Simulation summary

NaNi3O5 (P21/m)
functional: r²SCAN
largest atomic magnetic moment: 0.84 μ_B
spontaneous magnetization: 0.00 T
energy change from FM to the most stable non-FM ordering: -19 meV per magnetic atom

YPt2In (P63/mmc), (10-13) surface
functional: r²SCAN
E_surf: 1.28 J m-2

AsCoHf (#62)
functional: r²SCAN
net magnetization: 0.00 Bohr magnetons per atom

O8PbSr6 (#225)
functional: HSE
net magnetization: 0.00 Bohr magnetons per atom

IrNiO4 (#65)
functional: r²SCAN
formation energy: -0.96 eV atom⁻¹

In2SSe2 (#109), fluorine at an interstitial site
functional: r²SCAN
change in cell volume induced by one extra fluorine atom: -17.0 Å^3
change in total magnetic moment of the cell on adding one F atom: 0.00 μ_B

AlN2Ti3(10-12) slab (#194)
functional: r²SCAN
work function: 3.47 eV

NiCdBi (F-43m), (110) surface, no spin
functional: RPBE
work function: 4.09 eV

hexagonal titanium diboride(10-11) slab
functional: r²SCAN
meta-GGA (r2SCAN) adsorption energy for *H: -0.98 eV
adsorption energy of OH calculated with the r²SCAN functional: -1.704 eV
difference in adsorption energy (H minus OH) at the r2SCAN level: 0.72 eV

Fe3GaNi4(112) slab (#139)
functional: r²SCAN
E_surf: 2.19 J m-2

CuIn3P2Te2 (#115)
functional: a search for surface states (r2SCAN+rVV10)
remark: a narrow gap among heavy atoms, without spin-orbit coupling
calculated in-gap extent of unoccupied surface states below the bulk CBM: 0.00 eV
calculated extension of filled surface states into the gap from the valence band edge: 0.00 eV
calculated energy range of the band gap covered by surface states: 0.00 eV

Ag3F6Pd (#14)
functional: r²SCAN
mean atomic volume: 14.4 Å³ per atom

Co3Ga2Zr(10-14) slab (#164)
functional: r²SCAN
remark: on (10−14), O next to Zr, H to Co and Zr
ΔE‡_diss(H2O*, r²SCAN): 0.42 eV
energy of dissociatively adsorbed H2O with adjacent fragments, using the r²SCAN functional: -2.10 eV
H2O dissociation TS energy (r2SCAN): -0.548 eV

SbTeU (#129)
functional: r2SCAN+rVV10
mean atomic volume: 28.9 Å³ per atom
experiment: volume = 28.15 Å³/atom (diffraction)

fergusonite yttrium niobate (#15)
functional: r2SCANh
calculated minimum direct band gap: 5.20 eV
density: 5.57 g/cc
formation energy with respect to competing phases: -115 meV atom⁻¹
experiment: band gap = 4.1 eV (powder, absorption edge and luminescence excitation), density = 5.57 g/cm³ (β-fergusonite, calculated from cell)

L12-ordered CuPt3
functional: r2SCAN+rVV10
K0: 258 GPa

Pr3TaO4Br6 (P63/m)
functional: r2SCAN+rVV10
mean atomic volume: 22.1 Å³ per atom

Au3LaSi2 (#12)
functional: r2SCAN+rVV10
net magnetization: 0.00 Bohr magnetons per atom

rock-salt HfN (Fm-3m)
functional: GGA-PBEsol
mean atomic volume: 11.4 Å³ per atom
experiment: volume = 11.53 Å³/atom (diffraction)

Ba6HORb2Sb5 (#140)
functional: r²SCAN
net magnetization: 0.00 Bohr magnetons per atom

B2HfO6Zn (#148)
functional: derived from HSE06, and from the study of self-trapping (r2SCAN+rVV10, with the carrier's self-interaction removed), with any spin-orbit correction
calculated conduction band minimum relative to the small hole polaron level, with any spin-orbit correction to Eg: 4.96 eV

CaMo2O4 (#227)
functional: r2SCAN+U
calculated minimum direct band gap: 3.21 eV
calculated band-gap energy (incl. SOC): 3.02 eV

Mg2O8Sn3(10-10) slab (#186)
functional: r²SCAN
E_surf: 1.46 J m-2

BiLaOSe2 (#129)
functional: HSE
calculated energy gap: 1.03 eV

Sr2CuF6 (Cmce), (111) surface
functional: r2SCAN+U+rVV10
E_surf: 0.75 J m-2

Li4Ho3Sn4 (Immm)
functional: r²SCAN
density: 6.86 g/cc
formation energy with respect to competing phases: -3 meV atom⁻¹
density of states at the Fermi level: 0.23 per eV per atom

Pd2Zn (#62)
functional: r²SCAN
modulus of rigidity: 52 GPa
modulus of elasticity in tension: 142 GPa

indium germanate (In2Ge2O7) (#14)
functional: r²SCAN
electronic contribution to the dielectric constant from r2SCAN: 3.64

Ba4Bi3 (#220)
functional: r2SCAN+rVV10
formation energy: -1.17 eV atom⁻¹

BiICl2 (C2/m)
functional: HSE
calculated energy gap: 3.35 eV

K6O7Ti2 (#14)
functional: HSE
calculated minimum direct band gap: 5.04 eV

CeSiO4 (I41/amd)
functional: HSE
calculated energy gap: 3.33 eV